GW (G0W0@PBE) run on hexagonal InScO₃ [P6₃/mmc] finished: calculated band gap = 3.4 eV
PBEsol run on IrSbS [Pca21] finished: lowest optical phonon at the zone centre (negative if imaginary) = 106.8 cm⁻¹, mean electronic relative permittivity = 16.27
PW91 run on trigonal PbZnSeTe [P3m1] finished: mean electron effective mass = 0.31 m_e
CHGNet 0.3.0 (machine-learned potential) run on tetragonal CrAsO₄ [I4̄] finished: lowest optical phonon at the zone centre (negative if imaginary) = 127.1 cm⁻¹
PBE run on rhombohedral Zr₃Nb₃SnSb [R3] finished: volume = 21 Å³/atom
MACE-MPA-0 (machine-learned potential) run on cubic Ce₂CoZrO₆ [Fm3̄m] finished: lowest optical phonon at the zone centre (negative if imaginary) = -255.6 cm⁻¹
PET-OMat-S (machine-learned potential) run on rhombohedral La₂ScFeO₆ [R3̄] finished: volume = 13 Å³/atom
MACE-MPA-0+D3(BJ) (machine-learned potential) run on rhombohedral AgAlPt₃O₈ [R3m] finished: volume = 12 Å³/atom
SevenNet-l3i5 (machine-learned potential) run on orthorhombic Ta₂O₅ [Pmmn] finished: energy relative to the C2/m structure = -104.7 meV/atom
PBE run on orthorhombic Cu₂GeTe₃ [Imm2], under biaxial strain of +2% in the (100) plane finished: density of states within about 0.2 eV of the Fermi level = 0.197 states/eV per atom
PBEsol run on La2Al3In [Pmm2], -2% biaxial strain in the (001) plane finished: calculated band gap = 0.0 eV
WC run on monoclinic VCl₂ [C2/m], under biaxial strain of -3% in the (001) plane finished: largest spin moment on one atom = 2.293 μB
LDA run on tetragonal LiH₂N, [001]–[110] shear strain: +0.75% (remark: doubtful) finished: hole mass (harmonic mean over directions) = 4.243 m_e
LDA run on AlNbO4 [P-4m2], at 20 GPa finished: calculated band gap = 2.3 eV
PBE run on orthorhombic W₂MoO₉ [Cmmm], under biaxial strain of -0.5% in the (001) plane finished: lattice constant a = 7.422 Å, lattice constant b = 12.83 Å, lattice constant c = 3.832 Å, density = 5.532 g/cm³, mean distance to the nearest neighbour = 1.910 Å, shortest distance from Mo to its first shell of neighbours = 1.904 Å
PBE0@PBE run on triclinic CsSrBr₃ [P1] finished: calculated band gap = 6.1 eV
MACE-MPA-0 (machine-learned potential) run on K2NiF4-type Ca2GeO4 [I4/mmm] finished: volume = 12 Å³/atom; vs lab value: Ca2GeO4 (Pnma): volume 14.46 Å³/atom (295 K, diffraction)
PBE run on orthorhombic ordered Mg₀.₂₅Zn₀.₇₅O [Amm2], -2% [100] uniaxial strain finished: mean electron effective mass = 0.22 m_e
PBE run on B2 CoTi [Pm3̄m] (remark: without LO-TO splitting) finished: highest zone-center phonon frequency = 229 cm-1
PBE run on trigonal Sn₂SiGe₃ [P3m1] finished: volume = 27 Å³/atom
PBE run on rhombohedral Ru₂NbN₂ [R3m] (remark: doubtful: the cell's symmetry or starting geometry may have kept it from a lower structure) finished: density = 8.967 g/cm³, mean distance to the nearest neighbour = 2.056 Å, lattice constant a = 3.239 Å, lattice constant c = 19.76 Å, mean distance from the Ru site to its first shell of neighbours = 2.204 Å
PBE+U run on monoclinic Ca₈MnSi₂O₁₄ [C2] finished: largest spin moment on one atom = 3.040 μB
PBEsol run on orthorhombic Nb₂O₅ [Pmm2], under biaxial strain of +0.5% in the (010) plane finished: calculated band gap = 1.4 eV; vs lab value: unstrained Nb2O5 (Pbam): band gap 3.35 eV (powder, diffuse reflectance)
EAM (force field) run on Fe3Co2Ni [P-3m1], +1.5% biaxial strain in the (0001) plane finished: volume = 12 Å³/atom
PBE+D4+SOC run on tetragonal ordered Cd₀.₅Zn₀.₅S [P4̄m2], in the unit cell of CdZnSe₂ finished: mean electron effective mass = 0.12 m_e
PBE+U run on SrCrB3O7 [Cmme] finished: largest spin moment on one atom = 2.950 μB
Tersoff (force field) run on zinc-blende SiGe [F-43m] finished: shear modulus (Hill average) = 56.96 GPa, Young's modulus (Hill average) = 140.1 GPa, energy relative to the P3m1 structure = -0.41 meV/atom
rev-vdW-DF2 run on trigonal WSiC₂ [P3m1], P3m1 configuration, 25% heteroatomic pairs finished: density of states within about 0.4 eV of the Fermi level = 0.360 states/eV per atom
PBEsol run on beta-Li₃PO₄, +2.4% uniaxial deformation along [001], cell otherwise fixed finished: mean electron effective mass = 0.60 m_e
LDA run on hexagonal Na₃Sb finished: shear modulus (Hill average) = 14.49 GPa, Young's modulus (Hill average) = 35.96 GPa, elastic constant C11 = 49.71 GPa, elastic constant C12 = 17.20 GPa, elastic constant C13 = 5.10 GPa
LDA run on Hf₂TeSeS₂, 2D slab, biaxial strain ε∥ = +1.5% (remark: doubtful) finished: electron affinity = 5.2 eV
LDA run on Cu₂Sb₂Se₅, 2D slab, biaxial strain ε∥ = +2% finished: density of states within about 0.2 eV of the Fermi level = 0.676 states/eV per atom